Simulation summary

MS2 predicts that stibnite Sb2S3 [Pnma] has an isotropic shear modulus of 16.1 GPa, an isotropic Young's modulus of 39.6 GPa, an orientation-averaged Poisson's ratio of 0.227, an elastic modulus C11 of 23.9 GPa, an elastic modulus C12 of 13.2 GPa and an elastic modulus C13 of 11.3 GPa. In the lab, CrCl3 (C2/m) shows an optical gap of 3.1 eV (monoclinic layered, optical transmission). HSE predicts that CrCl3 [C2/m] has a calculated direct band gap of 4.07 eV. Experimentally, MnCr2S4 (Fd-3m) has a volume of 18.45 Å³/atom (diffraction). vdW-DF-cx gives spinel manganese thiochromite a volume per atom of 17.5 Å^3/atom. In the lab, Cs3Cu2I5 (Pnma) shows a = 10.174, b = 11.653, c = 14.362 Å (diffraction, on the paper's own axes). r2SCAN+D3 predicts that orthorhombic Cs3Cu2I5 [Pnma] has a lattice parameter along the a axis of 10.150 Å, a lattice constant b of 11.619 Å and a unit-cell parameter c of 14.224 Å.